Computed values

Formula  Symmetry  System  Theory  Remark  Calculated VBM–CBM gap [eV]  measured
As2 C1 Zn1  R-3m  -  HISS  -  0.00  -
barium carbonate (BaCO3)  Ama2  in the SrCO3 lattice  DD-r²SCANH  doubtful: a control may not isolate what it is meant to, or may not be quite as described  7.92  -
magnesium zirconium nitride MgZrN2  R-3m  -  PBEsol0  -  2.67  -
VGe2  I4/mmm  -  HISS+SOC  -  0.00  -
distrontium cuprate (Sr2CuO3)  Immm  (010) biaxial strain, ε = +1%  LDA  -  0.00  unstrained Sr2CuO3 (single-chain cuprate, Immm): band gap 1.5 eV
lithium zinc hydride LiZnH3  R-3c  -  HSE06  -  3.43  -
silicon carbide (SiC)  P3m1  under uniaxial strain of +3% in the [11-20] direction, other dimensions fixed  HISS  -  2.90  unstrained SiC (phase not stated): band gap 3.26 eV
Hf2Al intermetallic  P63/mmc  in the Nb2Al lattice  PBEsol  -  0.00  -
rubidium hydrosulfide (RbHS)  Cmcm  pressure: 6 GPa  HSE06  -  3.92  -
CuAl2-type iron digermanide  -  pressure: 3 GPa  HSE06  -  0.00  FeGe2 (I4/mcm) at ambient pressure: band gap 0 eV (metallic, no gap)
Hf1 S3 Se7 Zr4  P3m1  -  r²SCAN+D3(BJ)  -  0.64  -
InAl2N3  P3m1  at 3 GPa  HSE06  -  2.37  -
SrMg4Sc  F-43m  +2.4% uniaxial strain along [110]  LDA  -  0.00  -
nickel platinum fluoride NiPtF6  R-3  -  B1WC  -  3.69  -
tellurium disulfide (TeS2)  P-3m1  -  r²SCAN+D3(BJ)  -  0.38  -
wurtzite MgTe  P63mc  at 3 GPa  LDA  -  2.54  MgTe (β, wurtzite, P63mc) at ambient pressure: band gap 3.49 eV (direct)